compound	space group	case	functional	result	expt.
Zr₂HfCN₂	#164	-	LAK	mean density of states in a window of roughly ±0.2 eV centred on EF 0.263 states/eV per atom	-
NbRu₂	#139	on the lattice of MoRu2	PBEsol+SOC	mean density of states in a window of roughly ±0.2 eV centred on EF 0.890 states/eV per atom; average electron speed at the Fermi level 4.080 10⁵ m/s	-
Li₃Au	#225	+1.5% uniaxial strain along [001]	GGA-PBEsol	mean density of states in a window of roughly ±0.2 eV centred on EF 0.327 states/eV per atom; average electron speed at the Fermi level 7.288 10⁵ m/s; direction-averaged Drude plasma frequency 5.943 eV; free-carrier plasma energy in the ab plane 5.934 eV; c-axis unscreened plasma energy 5.961 eV; E_strained − E_unstrained 0.087 meV atom⁻¹	-
bcc Li	-	-1.5% biaxial strain in the (001) plane	GGA-PBEsol	mean density of states in a window of roughly ±0.2 eV centred on EF 0.482 states/eV per atom; average electron speed at the Fermi level 8.341 10⁵ m/s; direction-averaged Drude plasma frequency 6.721 eV; free-carrier plasma energy in the ab plane 6.735 eV; c-axis unscreened plasma energy 6.695 eV; mean ρ0 × λ over crystal directions 9.400 10⁻¹⁶ Ω m²	unstrained Li (Im-3m): plasma energy 6.4 eV (by fitting optical data)
CaPd2As2	I4/mmm	-	GGA-PBE	mean density of states in a window of roughly ±0.2 eV centred on EF 0.380 states/eV per atom	-
B2 RuSi	-	-	GGA-PBEsol	mean density of states in a window of roughly ±0.2 eV centred on EF 0.112 states/eV per atom; Hill-averaged shear modulus GH 124.2 GPa; polycrystalline Young's modulus (Hill) 324.6 GPa; C11 546.7 GPa; C12 146.0 GPa; C44 89.31 GPa	-
WP	P-6m2	-	GGA-PBEsol	mean density of states in a window of roughly ±0.2 eV centred on EF 0.379 states/eV per atom; average electron speed at the Fermi level 6.871 10⁵ m/s; Hill-averaged shear modulus GH 150.4 GPa; polycrystalline Young's modulus (Hill) 378.2 GPa; C11 391.4 GPa; C12 147.4 GPa	-
Pt₂Si₃	#164	-	GGA-PBEsol	mean density of states in a window of roughly ±0.2 eV centred on EF 0.432 states/eV per atom	-
Mg2Cd	Fm-3m	on the lattice of Mg2Sn	GGA-PBEsol	mean density of states in a window of roughly ±0.2 eV centred on EF 0.500 states/eV per atom; average electron speed at the Fermi level 9.309 10⁵ m/s; direction-averaged Drude plasma frequency 7.042 eV; mean ρ0 × λ over crystal directions 10.25 10⁻¹⁶ Ω m²	-
WC-type NbN	-	-	GGA-PBE	mean density of states in a window of roughly ±0.2 eV centred on EF 0.115 states/eV per atom	-
hcp Y	#194	-	WC	mean density of states in a window of roughly ±0.2 eV centred on EF 1.948 states/eV per atom	-
fluorite-type PtSn₂	-	-1.5% uniaxial strain along [111]	GGA-PBEsol	mean density of states in a window of roughly ±0.2 eV centred on EF 0.348 states/eV per atom; average electron speed at the Fermi level 8.670 10⁵ m/s; direction-averaged Drude plasma frequency 5.873 eV; free-carrier plasma energy in the ab plane 5.916 eV; c-axis unscreened plasma energy 5.788 eV; mean ρ0 × λ over crystal directions 13.82 10⁻¹⁶ Ω m²	-